Simulation summary

- Al3Ga3Sb4As2 (#156): DFT (PBEsol) E_f -0.17 eV atom⁻¹
- Ga2Al4P5As (P3m1), -4.5% biaxial strain in the (0001) plane, other dimensions held: DD-RSH-CAM strong-absorption onset (α = 10 μm⁻¹) 4.085 eV, R(589 nm) 24.56 %, refractive index n (λ = 589 nm) 2.965, absorption index k at 589 nm 0.000, refractive index n (λ = 193 nm) 2.301, absorption index k at 193 nm 3.234
- LaIrGa2 (#63): r2SCAN meta-GGA electronic density of states near the Fermi level (within about 0.2 eV) 0.612 states/eV per atom
- WNb2S3Se3 (P3m1): r2SCAN-L (remark: doubtful: it includes the strain energy of another functional's geometry) E_f -0.83 eV atom⁻¹
- NiAgPt (#74), at 4.5 gigapascals: r2SCAN meta-GGA theoretical VBM–CBM gap 0.00 eV
- Rb3KCu2Sb2 (Pm): AM05 conduction-band effective mass 0.27 m_0
- LiMnBi (P4/nmm): TPSSh largest on-site spin moment 4.147 Bohr magnetons
- NaHg2GaS4 (#121): DFT (PBEsol) frequency of the lowest Γ-point optical mode (negative values denote imaginary frequencies) 23.55 1/cm
- ZnHg6Te7 (#160): DFT (PBEsol) E_f -0.17 eV atom⁻¹
- GaAl3P2As2 (#38), biaxial ε∥ = -0.8%, (010) plane: HSE06 hybrid DFT lattice parameter a 3.914 angstrom, unit cell dimension b 7.924 angstrom, cell length c 11.06 angstrom, volumetric mass density 3.510 g/cc, ⟨dNN⟩ 2.390 angstrom, distance from gallium to the closest atom in its first coordination shell 2.379 angstrom
- Hf2Ir2Co2InPb (#115): PET-OMat-S (machine-learned potential) V/N 17.3 Å³ per atom
- Zr2Co3NiSi4 (#21): BEEF-vdW (remark: doubtful: it includes the strain energy of another functional's geometry) E_f -0.76 eV atom⁻¹
- AlS (Cmcm), on the lattice of GaS: AK13 mh* (harmonic average over directions) 0.895 m_0
- Ba2PtNi3 (#166): r2SCAN+rVV10 V/N 18.4 Å³ per atom
- Ir2PtNi (#123): DFT (PBEsol) E_f 0.08 eV atom⁻¹
- CsRb3Cu2Sn2 (#6), biaxial ε∥ = +0.5%, (010) plane: DFT (PBEsol) V/N 38.6 Å³ per atom
- NaScS2 (#166), uniaxial strain ε = +1.5% along [11-20]: DFT (PBEsol) static εr 15.8
- Mn2Cu3Ge (#194): WC (remark: not the ground state) E_f 0.14 eV atom⁻¹
- AlB2-type zirconium diboride, uniaxial strain ε = -3% along [1-100]: HSEsol theoretical VBM–CBM gap 0.00 eV
- HfMoNb (P4/nmm): DFT (PBEsol) bulk modulus B0 161 GPa
- dichromium boride (Cr2B) (#70), +3.6% biaxial strain in (001), no Poisson relaxation: DFT (PBEsol) theoretical VBM–CBM gap 0.00 eV; vs observed: unstrained Cr2B (Fddd): band gap 0 eV (a metal, no gap)
- Sc2Co9Ga (#123): PBEsol+DMFT maximum long-time d-shell magnetic moment in the paramagnetic phase 0.972 Bohr magnetons, maximum short-time (τ = 0) d-shell moment 1.631 Bohr magnetons, effective mass enhancement 2.168
- NbVRu3Ge2 (#160): r2SCAN meta-GGA V/N 15.1 Å³ per atom
- SnGaBO4 (#62): MACE-MPA-0 (machine-learned potential) V/N 12.7 Å³ per atom
- NbTaInC (#164), constrained to the NbVInC lattice: r2SCAN meta-GGA ⟨dNN⟩ 2.343 angstrom, Ta-site bond length averaged over the 3 nearest neighbours 2.152 angstrom
- Ca6IrO (#162): r2SCAN meta-GGA elastic tensor component C44 5.81 GPa, Hill-averaged Poisson ratio 0.336, longitudinal acoustic velocity (polycrystalline average) 3.502 km/s, speed of sound (shear waves, polycrystal) 1.742 km/s, Debye temperature (elastic) 183.4 K
- P2OS2 (#12): DFT-LDA conduction-band effective mass 0.41 m_0
- BaAu4Sb2 (#166): PET-MAD-S 1.6 (machine-learned potential) elastic tensor component C11 88.16 GPa, elastic tensor component C12 79.29 GPa, elastic tensor component C13 41.72 GPa, elastic tensor component C33 75.32 GPa, elastic tensor component C44 -5.84 GPa
- LiNbIrAl (#111), biaxial ε∥ = -1.6%, (100) plane: PET-MAD-S 1.6 (machine-learned potential) strain energy Es 3.544 meV per atom, avg. in-plane stress (+ = tension) -2.408 GPa
- CsRbAgAs (#11): r2SCAN meta-GGA mh* (harmonic average over directions) 1.690 m_0
- TbInS2 (R-3m): DFT (PBEsol) electronic density of states near the Fermi level (within about 0.2 eV) 1.479 states/eV per atom, Fermi-surface average of vF 0.355 10⁵ m/s, electron spin polarization in an energy window around EF -98.51 %, largest on-site spin moment 5.758 Bohr magnetons
- Ba2TiRuO6 (#123): MACE-MPA-0 (machine-learned potential) frequency of the lowest Γ-point optical mode (negative values denote imaginary frequencies) -193.0 1/cm